Calculated properties

We ran PET-OMat-S (machine-learned potential) on Mn<sub>2</sub>YBiO<sub>6</sub> in No. 146 and found that its volume is 12.5 Å³ per atom.

We ran HISS on BaPdTe in No. 109 and found that its volume is 29.5 Å³ per atom.

We ran HSE06 on MgCrCl<sub>6</sub> in No. 148 and found that its volume is 22.0 Å³ per atom.

We ran r2SCAN on Ba<sub>2</sub>ZnO<sub>3</sub> in No. 71 and found that its volume is 17.0 Å³ per atom. In experiments on Ba2ZnO3 (C2/c), the volume is 17.36 Å³/atom (diffraction).

When AgNCO in P21/m (-4.5% uniaxial strain along [100]) is calculated with r2SCAN+D3(BJ), the volume is 13.9 Å³ per atom. Experimentally, unstrained AgNCO (P21/m) has a volume of 14.89 Å³/atom (diffraction).

We ran PET-MAD-S 1.6+D3(BJ) (machine-learned potential) on ThO<sub>2</sub> in No. 225 and found that its volume is 14.5 Å³ per atom. In experiments on it, the volume is 14.63 Å³/atom (diffraction).

We ran MACE-MPA-0 (machine-learned potential) on YAuO<sub>2</sub> in No. 166 and found that its volume is 17.1 Å³ per atom.

We ran HSE06 on PbF<sub>3</sub> in No. 225 and found that its volume is 22.9 Å³ per atom.

When Al<sub>5</sub>P<sub>2</sub>As<sub>2</sub>Bi in No. 160 is calculated with HSE06, the volume is 23.5 Å³ per atom.

We ran optPBE-vdW on Ta<sub>2</sub>WMo<sub>2</sub>C<sub>5</sub> in No. 156 and found that its volume is 11.0 Å³ per atom.

We ran r2SCAN on Zr<sub>3</sub>CuPd<sub>2</sub>Al<sub>3</sub> in No. 189 and found that its volume is 17.3 Å³ per atom.

When Pd<sub>5</sub>ZnP in No. 123 is calculated with AM05, the volume is 14.4 Å³ per atom.

When MgZnSeS in P1 is calculated with r2SCAN, the volume is 22.2 Å³ per atom.

We ran SevenNet-0+D3(BJ) (machine-learned potential) on Ta<sub>2</sub>O<sub>5</sub> in No. 65 (starting from the P2/m structure) and found that its volume is 14.0 Å³ per atom. Experimentally, Ta2O5 (Pmmm) has a volume of 12.73 Å³/atom (diffraction).

We ran r2SCAN+SOC on BaTiAs<sub>2</sub> in No. 194 and found that its volume is 24.6 Å³ per atom.

We ran r2SCAN on L12 FePt<sub>3</sub> in No. 221 (remark: not the ground state) and found that its volume is 14.7 Å³ per atom. As measured, it has a volume of 14.42 Å³/atom (diffraction).

We ran HSE06 on AgHg<sub>2</sub>BSe<sub>4</sub> in No. 82 (-1.6% biaxial strain parallel to (001)) and found that its volume is 23.8 Å³ per atom.

When NbRhPtAg in I-4m2 is calculated with rMS-RPBEl, the volume is 15.5 Å³ per atom.

We ran r2SCAN+SOC on HfNbGaC in No. 164 and found that its volume is 15.3 Å³ per atom.

We ran r2SCAN+SOC on TiNbSb in No. 107 and found that its volume is 18.6 Å³ per atom.

We ran vdW-DF2 on ZnGa<sub>4</sub>P<sub>4</sub>S in No. 160 (+0.5% biaxial strain parallel to (11-20)) and found that its volume is 22.4 Å³ per atom.

We ran r2SCAN on MgAgCu<sub>2</sub> in No. 119 and found that its volume is 14.5 Å³ per atom.

We ran r2SCAN+SOC on Sc<sub>2</sub>CuGa<sub>3</sub> in No. 156 and found that its volume is 17.2 Å³ per atom.

We ran PBEsol on ScHfV2P2 in I4mm and found that its volume is 14.7 Å³ per atom.

When Zr2PtSe3STe2 in Cm is calculated with r2SCAN+D3(BJ), the volume is 25.3 Å³ per atom.

When Mo<sub>5</sub>Pt<sub>3</sub> in No. 65 is calculated with HSE03, the volume is 15.1 Å³ per atom.

We ran MACE-MPA-0 (machine-learned potential) on Sc2IrPd in P4/mmm and found that its volume is 17.5 Å³ per atom.

When SiH3Br in Cmc21 (at 1 GPa) is calculated with LDA, the volume is 13.7 Å³ per atom.

When D022 NbAl<sub>3</sub> (-0.8% biaxial strain parallel to (110)) is calculated with MACE-MPA-0 (machine-learned potential), the volume is 15.3 Å³ per atom.

When Sc<sub>6</sub>WO<sub>12</sub> in No. 148 is calculated with SevenNet-0 (machine-learned potential), the volume is 11.7 Å³ per atom. When it is measured, the volume is 11.66 Å³/atom (diffraction).

We ran PBEsol on GaAl<sub>3</sub>P<sub>2</sub>Sb<sub>2</sub> in No. 160 and found that its volume is 24.5 Å³ per atom.

We ran N12 on La<sub>8</sub>Se<sub>11</sub>S in No. 6 and found that its volume is 27.0 Å³ per atom.